First-principles data

cubic GaNi2Na (Fm-3m); r2SCAN meta-GGA; formation energy from the elements: 0.15 eV atom⁻¹
KAlPH (P3m1); r2SCAN meta-GGA; formation energy from the elements: -0.62 eV atom⁻¹
tetragonal Sn2TeO7 (I-42d); r2SCAN+rVV10; formation energy from the elements: -1.53 eV atom⁻¹
YNi4Cd (F-43m); r2SCAN meta-GGA; formation energy from the elements: -0.31 eV atom⁻¹
hexagonal InMgLu (P-62m); DFT (PBE); formation energy from the elements: -0.32 eV atom⁻¹
MgTi3Mo2Cu2 (P4/mmm); r2SCAN meta-GGA; formation energy from the elements: -0.08 eV atom⁻¹
Na5GdMo4O16 (I41/a); r2SCAN meta-GGA; formation energy from the elements: -2.41 eV atom⁻¹
tetragonal Cu2KSe2 (I4/mmm); DFT (PBE); formation energy from the elements: -0.53 eV atom⁻¹
tetragonal Ni4ScAs2 (P42/mnm); r2SCAN meta-GGA; formation energy from the elements: -0.61 eV atom⁻¹
monoclinic Cu2CeSrO4 (C2/c); r2SCAN meta-GGA; formation energy from the elements: -2.33 eV atom⁻¹
tetragonal AlRh2Mg2 (P4/mmm); r2SCAN meta-GGA; formation energy from the elements: -0.73 eV atom⁻¹
tetragonal Ga4Ir4LaK (P4/mmm); DFT (PBE); formation energy from the elements: -0.43 eV atom⁻¹
monoclinic HfLu2 (C2/m); r2SCAN meta-GGA; formation energy from the elements: 0.06 eV atom⁻¹
monoclinic Hf2Te (C2/m); r2SCAN meta-GGA; formation energy from the elements: -0.56 eV atom⁻¹
L12 Pt3Zn (Pm-3m); DFT (PBE); formation energy from the elements: -0.32 eV atom⁻¹
hexagonal Os3ErB2 (P6/mmm); r2SCAN meta-GGA; formation energy from the elements: -0.39 eV atom⁻¹
monoclinic copper antimony disulfide (CuSbS2) (C2/m); DFT (PBE); formation energy from the elements: -0.23 eV atom⁻¹; vs measured: CuSbS2 (Pnma): formation enthalpy -126.9 kJ/mol (powder, 298 K, EMF with a Cu+ solid electrolyte)
MgCuAs (F-43m); r2SCAN meta-GGA; formation energy from the elements: -0.40 eV atom⁻¹
tetragonal BaNaSb (P4/nmm); r2SCAN+rVV10; formation energy from the elements: -1.05 eV atom⁻¹
triclinic ZrMgAs2H (P1), no spin; r2SCAN meta-GGA; formation energy from the elements: -0.62 eV atom⁻¹
trigonal In3Pt2 (P-3m1); r2SCAN+rVV10; formation energy from the elements: -0.59 eV atom⁻¹
TiSiO4 (I41/amd); r2SCAN meta-GGA; formation energy from the elements: -3.06 eV atom⁻¹
trigonal SnBaPoO6 (P312); r2SCAN+rVV10; formation energy from the elements: -1.77 eV atom⁻¹
tetragonal Y3H5Se (P4/nmm); r2SCAN+rVV10; formation energy from the elements: -1.07 eV atom⁻¹
AcNiGe (P4/nmm); r2SCAN+rVV10; formation energy from the elements: -0.62 eV atom⁻¹
tetragonal W2KAs2 (I4/mmm); r2SCAN meta-GGA; formation energy from the elements: -0.23 eV atom⁻¹
tetragonal NiLa2Ba4O8 (I4/mmm); r2SCAN meta-GGA; formation energy from the elements: -2.82 eV atom⁻¹
tetragonal Ta9P (P4/nmm); r2SCAN+rVV10; formation energy from the elements: -0.17 eV atom⁻¹
Pd3Bi2S2 (I213); r2SCAN meta-GGA; formation energy from the elements: -0.39 eV atom⁻¹
tetragonal Pt2KGe2 (I4/mmm); DFT (PBE); formation energy from the elements: -0.44 eV atom⁻¹
Ir2GaB2 (I4/mmm); DFT (PBE); formation energy from the elements: -0.27 eV atom⁻¹
Cs2CaMgCl6 (P4/mmm); r2SCAN+rVV10; formation energy from the elements: -2.51 eV atom⁻¹